Computed values

(N2H6)Br2·2H2O [P21/c, monoclinic] by r²SCAN+rVV10 => mean atomic volume 10.2 Å³/atom [lab value: volume 10.50 Å³/atom (223 K, diffraction)]